Calculated properties

Task: estimate the PBE result for tetragonal AlRh$_{2}$Ti [P4/mmm, no. 123] (remark: without LO-TO splitting).
Answer: highest optical phonon frequency at Γ 301 cm⁻¹

Q: What does PBE give for triclinic Sn$_{2}$Si$_{4}$CGe$_{5}$ [P1, no. 1] (remark: doubtful: it relaxed to a cell whose proportions differ from the given one's by over 8%)?
A: The cell volume per atom is 22.0 Å^3/atom.

Task: estimate the PET-OMat-S (machine-learned potential) result for monoclinic ordered CoW$_{0.5}$Mo$_{0.5}$O$_{4}$ [P2, no. 3] (uniaxially strained by -2.4% along [100]).
Answer: E$_{strain}$ 2.828 meV/atom and σ$_{uniaxial}$ (tensile > 0) -3.332 GPa

Task: estimate the PBEsol result for GaAlPAs [R3m] (+0.5% biaxial strain in the (11-20) plane) (remark: without LO-TO splitting).
Answer: highest optical phonon frequency at Γ 417 cm⁻¹

Task: estimate the CHGNet 0.3.0 (machine-learned potential) result for cubic BiFeSrSnO$_{6}$ [F$\bar{4}$3m, no. 216] (remark: not the ground state).
Answer: min. optical phonon freq. at Γ (imag. as negative) -220.0 cm⁻¹

In the lab, SnO2 (P42/mnm) shows a volume of 11.92 Å³/atom (diffraction).
Task: estimate the PBEsol result for cassiterite (SnO$_{2}$) (Imma symmetry before relaxation).
Answer: cell volume per atom 12.2 Å^3/atom

Task: estimate the PBEsol result for Ti2MoPtSi4 [Pm] (+3% biaxial strain in the (001) plane).
Answer: cell volume per atom 14.6 Å^3/atom

Q: What does PBEsol give for tetragonal Ag$_{3}$Ni [P4/mmm, no. 123] (-1.5% axial strain along [110] at fixed cross-section)?
A: The ⟨v$_{F}$⟩ is 5.494 10⁵ m/s, the E$_{strain}$ is 1.967 meV/atom and the σ$_{uniaxial}$ (tensile > 0) is -2.774 GPa.

Experiment gives MgGeO3 (Pbca) an optical gap of 5.68 eV (polycrystal, 295 K, diffuse reflectance).
Q: What does PBE give for ilmenite-type MgGeO$_{3}$?
A: The calculated VBM–CBM gap is 3.87 eV.

As measured, unstrained Ta2O5 (Amm2) has a band gap of 4.0 eV (powder, diffuse reflectance).
Task: estimate the PBE0+D3(BJ) result for orthorhombic Ta$_{2}$O$_{5}$ [Cmmm, no. 65] (uniaxially strained by +1% along [010]).
Answer: calculated E$_{g}$^dir 4.957 eV

Experiment gives NiYGe3 (Cmmm) a = 4.06, b = 21.529, c = 4.063 Å (SmNiGe3-type orthorhombic, powder XRD, on the paper's own axes).
Task: estimate the PBE result for orthorhombic NiYGe$_{3}$ [Cmmm, no. 65].
Answer: a-axis lattice constant 4.096 Å, unit-cell edge length b 21.70 Å and c 4.105 Å

Q: What does PBE give for monoclinic ordered In$_{0.6}$Ga$_{0.2}$Al$_{0.2}$P [Cm, no. 8]?
A: The electron effective mass is 0.08 m0.

Q: What does PBE give for rhombohedral ordered Ge$_{1.5}$Si$_{1.5}$N$_{4}$ [R3, no. 146]?
A: The electron effective mass is 0.35 m0.

Task: estimate the LDA result for Heusler SnMnNi$_{2}$.
Answer: elastic stiffness c12 174.2 GPa, elastic stiffness c44 70.79 GPa, largest local magnetic moment (spin contribution) 3.235 μ_B and Poisson's ratio from the Hill-averaged bulk and shear moduli 0.404

Task: estimate the PBE result for tetragonal ordered W$_{0.5}$Mo$_{0.5}$O$_{3}$ [P4/n, no. 85] (remark: doubtful).
Answer: directionally averaged hole effective mass (harmonic mean) 3.175 m0

Q: What does SevenNet-0+D3(BJ) (machine-learned potential) give for orthorhombic ordered GaP$_{0.5}$As$_{0.25}$Sb$_{0.25}$ [Pmm2, no. 25] ((100) in-plane biaxial strain of -1%)?
A: The E$_{strain}$ is 1.610 meV/atom and the avg. in-plane stress (+ = tension) is -1.153 GPa.